{"compound": "Na6PBi", "space_group": "P-6m2", "system": "+0.75% biaxial strain in the (0001) plane", "method": "PBEsol", "theoretical band gap [eV]": 0.0}
{"compound": "NbZrHfN3", "space_group": "P3m1, trigonal", "method": "PBE", "theoretical band gap [eV]": 0.0}
{"compound": "ZnCdSSe", "space_group": "Pmm2, orthorhombic", "method": "GW (G0W0@PBE)", "theoretical band gap [eV]": 1.6, "observed": "Cd0.5Zn0.5S0.5Se0.5 (wurtzite, P63mc): band gap 2.45 eV (film, 300 K, optical transmission)"}
{"compound": "quartz (SiO2)", "space_group": "P3121, trigonal", "system": "at 20 GPa", "method": "HSE06@PBE", "theoretical band gap [eV]": 8.5, "observed": "SiO2 (quartz, P3121) at ambient pressure: band gap 9.0 eV (approximate)"}
{"compound": "Mo3W2Nb", "space_group": "Cmm2, orthorhombic", "system": "biaxial ε∥ = +3%, (010) plane", "method": "r²SCAN", "theoretical band gap [eV]": 0.0}
{"compound": "FeTaSb", "space_group": "F-43m, cubic", "system": "constrained to the VFeSb lattice", "method": "PBEsol", "theoretical band gap [eV]": 0.9, "observed": "unstrained FeTaSb (F-43m): band gap 0.53 eV (room-temperature FTIR reflectance)"}
{"compound": "Zn6CN2Te", "space_group": "Pmn21, orthorhombic", "system": "biaxial ε∥ = +3.6%, (100) plane", "method": "PBE", "theoretical band gap [eV]": 0.5}
{"compound": "Si8Ge7C", "space_group": "F-43m", "system": "+2% biaxial strain in the (001) plane", "method": "GFN1-xTB (tight binding)", "theoretical band gap [eV]": 0.0}
{"compound": "GaAl2InO6", "space_group": "Cm, monoclinic", "method": "HSE06@PBE", "theoretical band gap [eV]": 4.3}
{"compound": "KBBF (Be2KBO3F2)", "system": "biaxial ε∥ = -2.25%, (0001) plane", "method": "GW (G0W0@PBE)", "theoretical band gap [eV]": 8.9, "observed": "unstrained Be2KBO3F2 (R32): optical gap 8.45 eV (UV absorption edge)"}
{"compound": "CaNaP", "space_group": "P-62m, hexagonal", "method": "GW (G0W0@PBE)", "theoretical band gap [eV]": 2.3}
{"compound": "Au3Pd3Ge2", "space_group": "R-3m, rhombohedral", "system": "at 4 GPa", "method": "PBE", "theoretical band gap [eV]": 0.0}